Computed values

In experiments on BeO (P63mc), the volume is 6.90 Å³/atom (diffraction). hybrid DFT (HSE06) gives wurtzite beryllium oxide a volume of 6.8 Å^3/atom. r2SCAN with independent particles and HSE06's gap gives beta-silver molybdate (r2SCAN-optimized structure) a high-frequency dielectric constant ε∞ of 4.81. r2SCAN0 gives BaFeSi4O10 (space group P4/ncc) an enthalpy of formation of -3.03 eV atom⁻¹. Measurements on TlSbS2 (P-1) find a smallest direct gap of 1.69 eV (300 K, reflectivity). r2SCAN0 predicts that weissbergite (thallium antimony sulfide) (using the r2SCAN-rVV10 relaxed structure) has a computed minimum vertical gap between the valence and conduction bands of 2.70 eV. When NiY (Pnma) is measured, a = 7.156, b = 4.124, c = 5.515 Å (diffraction, on the paper's own axes). BLYP predicts that FeB-type NiY (space group Pnma) has an a-axis length of 7.180 Å, a lattice constant b of 4.236 Å and a c-axis length of 5.513 Å. DFT (r2SCAN) predicts that Ti2Na2Sb2O (space group I4/mmm) has an enthalpy of formation of -1.25 eV atom⁻¹. rev-vdW-DF2 gives LaCoGe3 (space group I4mm) a spin magnetic moment μS on the cobalt atom of 0.00 μB. hybrid DFT (HSE06) predicts that Cs2HfF6 (cesium hexafluorohafnate) (space group P-3m1) (remark: the highest of several in any direction) has a LO phonon frequency at Γ of 526 cm-1. In the lab, PbWO4 (I41/a) shows a volume of 14.87 Å³/atom (1 K, diffraction). DFT (r2SCAN) predicts that scheelite-type PbWO4 (space group I41/a) has a volume of 15.1 Å^3/atom. hybrid DFT (HSE06) gives BiPS4 (bismuth thiophosphate) (space group Ibca) a computed band gap of 2.47 eV. HISS gives PrB6 (praseodymium hexaboride) (space group Pm-3m) (r2SCAN-optimized structure) (remark: 4f levels left out) a computed band gap of 0.00 eV. r2SCAN+D4 gives D022 TaPd3 (space group I4/mmm) a net magnetic moment μ of 0.00 μ_B/atom. PBE0 gives orthorhombic yttrium orthoferrite a highest Γ-point phonon frequency including LO-TO splitting of 670 cm-1. When SrCl2 (Fm-3m) is measured, the volume is 28.30 Å³/atom (diffraction). revPBE+D3 predicts that cubic strontium chloride has a volume of 28.4 Å^3/atom. Experiment gives Na2Ga2GeS6 (Fdd2) a band gap of 3.29 eV (orthorhombic). evGW0 gives Na2Ga2GeS6 (space group Fdd2) (on the r2SCAN structure) a computed minimum vertical gap between the valence and conduction bands of 4.78 eV. PBE+D3 predicts that OsCa3LiO6 (space group R-3c) has a P-wave velocity of 6.00 km s⁻¹, a transverse elastic wave velocity of 3.37 km s⁻¹ and a Debye temperature θD of 487 K. Experiment gives BiSBr (Pnma) a = 8.02, b = 4.01, c = 9.7 Å (diffraction, on the paper's own axes). revPBE+D3 gives demicheleite-(Br) (bismuth sulfobromide) (space group Pnma) an a-axis length of 8.088 Å, a lattice constant b of 4.048 Å and a c-axis length of 9.548 Å. In the lab, CsTa3O12Se2 (P-3m1) shows a = 5.515, c = 10.571 Å (293 K, diffraction). DFT-PBEsol predicts that CsTa3O12Se2 (space group P-3m1) has an a-axis length of 5.542 Å and a c-axis length of 10.678 Å. Experimentally, CrLiGe2O6 (P21/c) has a = 9.792, b = 8.715, c = 5.335 Å (monoclinic pyroxene, low-temperature, 2 K, neutron powder diffraction, on the paper's own axes). RPBE predicts that CrLiGe2O6 pyroxene has an a-axis length of 9.755 Å, a lattice constant b of 8.927 Å, a c-axis length of 5.488 Å and a beta of 102.76 °. Experimentally, TiCu3LiS4 (P-43m) has a band gap of 2.23 eV (powder, diffuse reflectance). HSE06 with spin-orbit coupling gives TiCu3LiS4 (space group P-43m) (r2SCAN-optimized structure) a computed band gap of 2.55 eV. Experiment gives Cu2Cs3I5 (Pnma) an optical gap of 4.25 eV (as the lowest-energy peak, at 10 K, by photoluminescence excitation spectroscopy, on a single crystal). DFT (r2SCAN) gives Cu2Cs3I5 (space group Pnma) a computed minimum vertical gap between the valence and conduction bands of 2.88 eV. In experiments on InSb2S4Cl (C2/m), the volume is 24.32 Å³/atom (293 K, diffraction). BLYP gives InSb2S4Cl (space group C2/m) (remark: it relaxed far from the starting structure) a volume of 32.2 Å^3/atom. DFT-PBEsol gives NaAsS2 (space group P21/c) an a-axis length of 5.817 Å, a lattice constant b of 11.362 Å, a c-axis length of 5.507 Å and a beta of 91.21 °. In the lab, AgGaTe2 (I-42d) shows a volume of 29.51 Å³/atom (diffraction). revPBE+D3 gives AgGaTe2 (space group I-42d) a volume of 29.7 Å^3/atom. In experiments on Na2WO4 (Fd-3m), the static permittivity is 5.7 (ceramic, microwave frequency, cold sintered, optimised sintering and heat treatment). hybrid DFT (HSE06) predicts that Na2WO4 (sodium tungstate) (space group Fd-3m) has a static εr of 6.1. vdW-DF-cx gives Au2Nb (space group P6/mmm) an enthalpy of formation of -0.19 eV atom⁻¹. In the lab, FeGa3 (P42/mnm) shows a = 6.263, c = 6.555 Å (tetragonal FeGa3 type, powder, X-ray diffraction). DFT-PBE predicts that FeGa3 (iron trigallide) (space group P42/mnm) has an a-axis length of 6.265 Å and a c-axis length of 6.573 Å. vdW-DF2 predicts that 1T-vanadium diselenide has an aggregate shear modulus of 14.2 GPa, a Young's modulus of a randomly oriented polycrystal of 37.0 GPa, an isotropic Poisson ratio ν of 0.303, a C11 of 83.5 GPa, a C12 of 37.1 GPa and a C13 of 13.2 GPa. In experiments on VN (Fm-3m), a = 4.137 Å (fcc). PBE0 predicts that rock-salt VN (space group Fm-3m) has an a-axis length of 4.183 Å. Experimentally, CsScSe2O6 (Pnma) has a volume of 17.12 Å³/atom (298 K, diffraction). hybrid DFT (HSE06) predicts that CsScSe2O6 (space group Pnma) has a volume of 17.9 Å^3/atom. Experimentally, AgGaS2 (I-42d) has a bulk modulus of 72.2 GPa (average of published measurements). r2SCANh predicts that chalcopyrite silver gallium sulfide (space group I-42d) has a B0 of 69 GPa. Measurements on As4S3 (Pnma) find a volume of 26.28 Å³/atom (diffraction). vdW-DF3-opt2 gives dimorphite (tetraarsenic trisulfide) a volume of 25.8 Å^3/atom.